With PBEsol, we obtain for ZrTiH2 (Pmmm) (+3% uniaxial strain along [010]) a density of electronic states g(E) within roughly 0.2 eV on either side of the Fermi level of 0.605 states/eV per atom, an average Fermi velocity of 2.783 10⁵ m/s, an energy difference ΔE with respect to the unstrained lattice of 3.501 meV per atom and a σ_uniaxial (tensile > 0) of 3.439 GPa.
Calculations on GeSi₂O₆ (C2) ((100)-plane biaxial strain: -2.25%, cell clamped out of plane) with HSE06@PBE yield a calculated direct gap Eg,dir of 6.515 eV.
Calculations on bunsenite (NiO) (under 10 GPa pressure) with MACE-MPA-0 (machine-learned potential) yield an atomic volume of 9 Å³ per atom. Experiment gives NiO (Fm-3m) at ambient pressure a volume of 9.12 Å³/atom (diffraction).
Calculations on CdZn₂O₃ (Cm) (+1.2% (001) biaxial strain) with PBEsol yield an energy difference ΔE with respect to the unstrained lattice of 1.995 meV per atom and a mean in-plane normal stress in the tension-positive convention of 2.147 GPa.
With EAM (force field), we obtain for TaMo (Cmmm) a lowest optical phonon frequency at Γ (imaginary shown as negative) of 120.9 cm^-1.
With PBE+U, we obtain for PdFe₃F₈ (P1) a ΔEf of -2.3 eV/atom.
Calculations on fcc Cu with SevenNet-l3i5 (machine-learned potential) yield a B0 of 155 GPa. As measured, it has a bulk modulus of 133 GPa (typical textbook value).
With PET-OMAD-S+D3(BJ) (machine-learned potential), we obtain for ordered In₀.₂Ga₀.₈N (I4̄m2) a C44 of 114.2 GPa, a polycrystalline Poisson's ratio ν (Hill average) of 0.293, a hardness (Vickers, empirical estimate) of 12.75 GPa, a polycrystalline P-wave velocity of 6.684 km/s, an aggregate shear-wave velocity VS of 3.616 km/s and a ΘD (elastic) of 525.9 K.
With PBEsol, we obtain for a 2D slab of HgSbSe₂S a conduction band minimum below the vacuum level of 5.0 eV.
With WC, we obtain for Hf₂MoNbN₄ (P6̄m2) a density of electronic states g(E) within roughly 0.2 eV on either side of the Fermi level of 0.424 states/eV per atom.
With SevenNet-l3i5 (machine-learned potential), we obtain for TiSn₃S₈ (R3̄m) (+1% [11̄00] uniaxial strain) an atomic volume of 24 Å³ per atom.
Calculations on a 2D slab of BiAsSeTe₂ with WC yield a valence band maximum below the vacuum level of 5.1 eV.
Calculations on MnCoB2 (Pmn21) with PET-OMat-S (machine-learned potential) yield an atomic volume of 8 Å³ per atom.
Calculations on InGa₂P₃ (P3m1) (-2% [0001] uniaxial strain) with PET-OMat-S (machine-learned potential) yield an energy difference ΔE with respect to the unstrained lattice of 3.640 meV per atom and a σ_uniaxial (tensile > 0) of -2.558 GPa.
Calculations on Ge₂BiSb₃Te₈ (Cm) (+3% [010] uniaxial strain) with SevenNet-l3i5 (machine-learned potential) yield an atomic volume of 31 Å³ per atom.
Calculations on a 2D slab of MoTe₄Br (in-plane uniaxial ε = +2%, ⊥ shortest lattice translation, other dimensions kept constant) with PBEsol yield a mean nearest-neighbor separation of 2.748 angstrom, a distance between the outermost atomic planes of 4.488 angstrom, a shortest Te nearest-neighbour distance of 2.695 angstrom and a maximum distance from Te to its first-shell neighbors of 2.926 angstrom.
Calculations on CsInPb₂F₆ (R3) with SevenNet-0 (machine-learned potential) yield a C44 of 9.83 GPa, a polycrystalline Poisson's ratio ν (Hill average) of 0.344, a polycrystalline P-wave velocity of 2.084 km/s, an aggregate shear-wave velocity VS of 1.017 km/s and a ΘD (elastic) of 119.8 K.
With PET-MAD-S 1.6 (machine-learned potential), we obtain for ordered Sn₀.₁₂₅Ge₀.₇₅Si₀.₁₂₅ (P3m1) (+1.5% [0001] uniaxial strain) an energy difference ΔE with respect to the unstrained lattice of 2.090 meV per atom and a σ_uniaxial (tensile > 0) of 1.796 GPa.
With PBE, we obtain for TaIrO₄ (Cmmm) a density of electronic states g(E) within roughly 0.2 eV on either side of the Fermi level of 0.252 states/eV per atom.
With r2SCAN, we obtain for TiTaSi₂ (P6̄m2) (+2.4% [001] uniaxial strain) (remark: without LO-TO splitting) a highest-frequency Γ mode without LO–TO splitting of 419 cm^-1.
Calculations on YAlN₂ (P3m1) with revPBE yield a lowest optical phonon frequency at Γ (imaginary shown as negative) of 170.1 cm^-1.
With HSE06@PBE, we obtain for a 2D slab of MgBr₂ a calculated band-gap energy of 5.6 eV.
Calculations on MgSnSb₂ (R3m) with PBEsol yield a calculated band-gap energy of 0.0 eV.
With LDA, we obtain for TiSi3C4 (P3m1) (-4.5% uniaxial strain along [11-20], other dimensions held) an average electron effective mass of 0.46 mₑ.